Calculated properties

Crystal	Symmetry	Case	Functional	Remark	Result	experiment
rhombohedral BaSr2AsPO8	R3m, #160	-	DFT (r2SCAN)	-	computed lowest direct band-gap energy E_dir 5.286 eV	-
NaPdTl2F6	I4/mmm	-	rSCAN	-	average DOS within approximately ±0.2 eV of the Fermi level 0.507 states/eV per atom	-
hexagonal Bi2Ge3O9	P6_3/m, #176	+1.5% biaxial strain in the (0001) plane	DFT (r2SCAN)	-	a-axis lattice constant 7.098 Å; c-axis lattice parameter 9.796 Å; density 6.059 g cm⁻³; mean NN distance 1.802 Å; minimum first-shell distance around Ge 1.739 Å; maximum first-shell bond length around germanium 1.782 Å	unstrained Bi2Ge3O9 (P63/m): a = 7.006, c = 9.786 Å (diffraction)
orthorhombic InLaCa2S4	Cmmm, #65	-	r2SCANh	doubtful: it includes the strain energy of another functional's geometry	ΔE relative to the P2/m configuration -10.79 meV/atom	-
trigonal RhLiSe2	P-3m1, #164	at 16 GPa	PET-OMAD-S (machine-learned potential)	-	cell volume per atom 14.5 A^3/atom	-
CsScMnI6	P312	+3% biaxial strain in the (0001) plane	MGGAC	-	net magnetic moment μ 0.56 Bohr magnetons per atom	-
rhombohedral AlGaIn5N7	R3m, #160	-1.5% uniaxial strain along [0001]	DFT-PBEsol	-	CBM effective mass 0.11 m0	-
monoclinic NiPd3Mo	C2/c, #15	-	PET-OMat-S (machine-learned potential)	without LO-TO splitting	highest-frequency Γ mode without LO–TO splitting 237 1/cm	-
BaAs2O4	R-3m	-	r2SCAN+D3(BJ)	-	cell volume per atom 16.8 A^3/atom	-
A15 V3Sn	Pm-3n	-3.6% uniaxial strain along [111]	DFT (r2SCAN)	-	a-axis lattice constant 4.931 Å; density 7.535 g cm⁻³; mean NN distance 2.541 Å; minimum first-shell distance around V 2.469 Å; maximum first-shell bond length around vanadium 3.177 Å; mean transverse strain ε_trans 1.633 %	unstrained V3Sn (A15, Pm-3n): a = 4.984 Å
triclinic Cr10WRe	P-1, #2	+2% biaxial strain in the (001) plane	r2SCAN+rVV10	-	cell volume per atom 12.3 A^3/atom	-
monoclinic Bi4Pb4Se5Te5	Pm, #6	+1.6% biaxial strain in the (001) plane	HSE06@PBE	-	computed energy band gap 0.94 eV	-
La2GaTe	Cmcm	-	hybrid DFT (HSE06)	-	average DOS within approximately ±0.2 eV of the Fermi level 0.511 states/eV per atom; GH 32.53 GPa; Hill-averaged Young's modulus 81.87 GPa; Poisson's ratio from the Hill-averaged bulk and shear moduli 0.258; longitudinal acoustic velocity (polycrystalline average) 3.983 km s⁻¹; polycrystalline transverse sound velocity 2.273 km s⁻¹	-
monoclinic Be2Si2P3Bi	C2, #5	-	GLLB-SC	-	hole eff. mass (directional harmonic avg.) 0.347 m0	-
WMo2Se4Te2	P3m1	+2.4% uniaxial strain along [11-20]	r2SCAN+D3(BJ)	-	CBM effective mass 0.65 m0	-
tetragonal Ga2In4Sb3As3	P-4m2, #115	-	PET-MAD-S 1.6 (machine-learned potential)	-	elastic stiffness coefficient c44 35.17 GPa; Poisson's ratio from the Hill-averaged bulk and shear moduli 0.278; Vickers hardness predicted by an empirical model 3.983 GPa; longitudinal acoustic velocity (polycrystalline average) 3.928 km s⁻¹; polycrystalline transverse sound velocity 2.178 km s⁻¹; ΘD (elastic) 233.6 K	-